AuAlTe2 (I-42d)
functional: r2SCAN
calculated direct band gap: 0.729 eV

GdTeSe2O (P4/nmm), on the lattice of LaTeSe2O
functional: SevenNet-l3i5 (machine-learned potential)
remark: without LO-TO splitting
maximum zone-center phonon frequency (no LO-TO splitting): 400 cm-1

F₂OSe₂Sr₂Zn₂ (I4/mmm, no. 139)
functional: r²SCAN+D4
remark: without LO-TO splitting
maximum zone-center phonon frequency (no LO-TO splitting): 425 cm-1

CSi₅ (I-4m2, no. 119), +2.25% biaxial strain in (001), no Poisson relaxation
functional: HSE06
remark: doubtful
calculated direct band gap: 0.284 eV

N₂Nb₂TiV (Imm2, no. 44), in the TiVMo₂N₂ lattice
functional: r2SCAN
D(E) averaged from about 0.2 eV below to about 0.2 eV above EF: 0.681 states/eV per atom
direction-averaged ωp: 3.938 eV
direction-averaged resistivity scaling figure of merit (ρ0λ): 11.43 10⁻¹⁶ Ω m²

LiMgNaTe₂ (P3m1, no. 156)
functional: PET-MAD-S 1.6 (machine-learned potential)
VRH shear modulus G: 13.77 GPa
modulus of elasticity (Hill average): 34.54 GPa
C11: 49.94 GPa
C12: 18.37 GPa
C13: 10.55 GPa
C33: 36.35 GPa

γ-FeSi₂, -0.5% equibiaxial strain in (111)
functional: r2SCAN
mean atomic volume: 12.7 Å^3/atom
experiment: unstrained FeSi2 (P4/mmm): volume 12.47 Å³/atom (diffraction)

Pt (Fm-3m), +2.25% biaxial strain in the (111) plane
functional: r²SCAN+SOC
D(E) averaged from about 0.2 eV below to about 0.2 eV above EF: 1.511 states/eV per atom
average Fermi velocity: 4.198 10⁵ m/s
direction-averaged ωp: 7.511 eV
in-plane Drude plasma frequency: 7.187 eV
Drude plasma energy ħω_p along the c axis: 8.121 eV
direction-averaged resistivity scaling figure of merit (ρ0λ): 4.498 10⁻¹⁶ Ω m²
experiment: unstrained Pt (Fm-3m): plasma energy 5.15 eV (Drude fit by eye to infrared optical constants), plasma energy 6.6 eV (300 K, infrared Drude fit); unstrained Pt (fcc, Fm-3m): plasma energy 5.15 eV (optical)

L12 Rh₃Zr
functional: AM05
D(E) averaged from about 0.2 eV below to about 0.2 eV above EF: 0.930 states/eV per atom
average Fermi velocity: 4.217 10⁵ m/s

CsLiHfF6 (P312)
functional: HSE06
calculated direct band gap: 9.142 eV

CaMgVI6 (P312), +2% biaxial strain in the (0001) plane, other dimensions held
functional: MACE-MPA-0+D3(BJ) (machine-learned potential)
lowest zone-center optical phonon frequency (negative if imaginary): 43.09 cm-1

ordered Ca₂NCl₀.₅I₀.₅ (R-3m, no. 166)
functional: PET-OMat-S (machine-learned potential)
formation energy per atom: -1.45 eV atom⁻¹